{"formula": "InGa2As3", "sg": "Cc", "case": "Mn on Ga's site", "xc": "r2SCAN+rVV10, against HSE06's band edges", "acceptor ionisation energy (E_A − E_V) [eV]": 0.20, "ionization energy of the deepest defect level, measured from the nearer band edge [eV]": 0.20}
{"formula": "tetragonal Mn2CoGe5", "sg": "P-4n2", "xc": "r2SCAN", "crystal density [g/cm³]": 7.63, "energy above the convex hull of competing phases [meV/atom]": 199, "E_coh per atom [eV atom⁻¹]": 3.75, "density of states at the Fermi level [per eV per atom]": 0.24}
{"formula": "Nb5Sb4", "sg": "I4/m", "case": "(110) surface", "xc": "r2SCAN", "remark": "on (110), O next to Nb, H to Nb and Sb", "DFT-r2SCAN reaction barrier for H2O dissociation from the adsorbed molecular precursor [eV]": 1.22, "kinetic barrier to dissociative adsorption of H2O gas with the r2SCAN meta-GGA [eV]": 0.50, "transition-state energy E_TS for dissociative adsorption of H2O (r²SCAN) [eV]": 0.502}
{"formula": "C36 MgNi2", "sg": "P63/mmc", "xc": "r2SCAN", "remark": "the magnetic order is undecided", "net magnetization [μB per atom]": 0.2}
{"formula": "Cu3AsSe2S2", "sg": "C2", "xc": "HSE06", "calculated electronic band gap [eV]": 0.8}
{"formula": "rock salt CeP", "xc": "r2SCAN+rVV10", "ΔH_f [eV atom⁻¹]": -1.7}
{"formula": "Cu2ZnSnS4", "sg": "I-4", "xc": "derived from HSE06, and from the study of doping limits (r2SCAN, against HSE06's band edges)", "separation of the n-type and p-type Fermi-level pinning energies [eV]": 0.63}
{"formula": "rhombohedral Ti3N", "sg": "R-3c", "case": "face: (0 0 1), rich: N", "xc": "r2SCAN", "surface formation energy of the most stable termination of the (001) facet at the upper limit of the nitrogen chemical potential [J/m^2]": 2.17, "(001) work function (most stable termination, N-rich limit) [eV]": 4.52}
{"formula": "orthorhombic BiGaO3", "sg": "Pnma", "xc": "r2SCAN+U+rVV10, without spin-orbit coupling, at 300 K", "DOS effective mass of electrons m_de [m0]": 1.62, "hole density-of-states effective mass [m0]": 3.45}
{"formula": "MgZn3O4", "sg": "Pm-3m", "xc": "r2SCAN", "net magnetization [μB per atom]": 0.0}
{"formula": "monoclinic HgTeI", "sg": "C2/m", "xc": "r2SCAN+rVV10", "volume per atom [Å³ per atom]": 37}
{"formula": "NbGe2", "sg": "P6222", "case": "(22-43) surface", "xc": "r2SCAN", "E_surf [J/m^2]": 1.6}
{"formula": "tetragonal Ta2CrB2", "sg": "P4/mbm", "xc": "r2SCAN", "elongation of the equilibrium crystal habit": 1, "equilibrium crystal shape (ECS) flatness": 1, "proportion of the equilibrium particle surface occupied by the dominant facet type [%]": 42, "mean specific surface energy of the Wulff polyhedron [J/m^2]": 3.74, "formation energy at a particle size of 5 nm [eV atom⁻¹]": -0.399, "particle sphericity from the Wulff construction": 0.96}
{"formula": "cubic Ti8BC7", "sg": "Fm-3m", "xc": "r2SCAN", "net magnetization [μB per atom]": 0.0}
{"formula": "Gd2S3-type Y2O3", "xc": "HSE06", "calculated electronic band gap [eV]": 4.3, "experiment": "Y2O3 (Ia-3): optical gap = 5.61 eV (polycrystal, Tauc analysis of the UV absorption edge)"}
{"formula": "α-GeTe(11-20) surface", "xc": "r2SCAN", "E_surf [J/m^2]": 0.3}
{"formula": "hexagonal HoMgIn(30-31) surface", "sg": "P-62m", "xc": "r2SCAN", "E_surf [J/m^2]": 1.2}
{"formula": "cubic HoIr(110) surface", "sg": "Pm-3m", "xc": "r2SCAN", "E_surf [J/m^2]": 1.6}
{"formula": "MgIn2Te4", "sg": "I-4", "xc": "an optimally tuned hybrid (PBE-based, with a spin-orbit correction)", "calculated E_g,dir − E_g,fund (OT hybrid functional) [eV]": 0.00}
{"formula": "cubic Sc3MgO", "sg": "Pm-3m", "xc": "r2SCAN+rVV10", "compression modulus [GPa]": 92}
{"formula": "orthorhombic Hf3BN2(010) surface", "sg": "Immm", "xc": "the study of adsorption in HSE06+D4 (starting from r2SCAN's structures)", "H adsorption energy (HSE06+D4) [eV]": -0.61, "N adsorption energy (HSE06+D4) [eV]": -1.21, "E_ads(H) − E_ads(N) (HSE06+D4) [eV]": 0.60}
{"formula": "trigonal K2NbF6(01-11) surface", "sg": "P-3m1", "xc": "HSE06, as a correction to r2SCAN+rVV10", "ionization energy (HSE06) [eV]": 5.04, "hybrid-functional (HSE06) electron affinity at the most stable facet [eV]": 2.62}
{"formula": "triclinic Ba3Al3N5(10-1) surface", "sg": "P-1", "case": "atoms: as cut", "xc": "r2SCAN+rVV10", "IE (semilocal DFT) [eV]": 2.51, "electron affinity (semilocal DFT) [eV]": 0.44}
{"formula": "triclinic RuSi8As8S7", "sg": "P1", "xc": "r2SCAN+rVV10", "crystal density [g/cm³]": 3.67, "energy above the convex hull of competing phases [meV/atom]": 191, "E_coh per atom [eV atom⁻¹]": 4.04}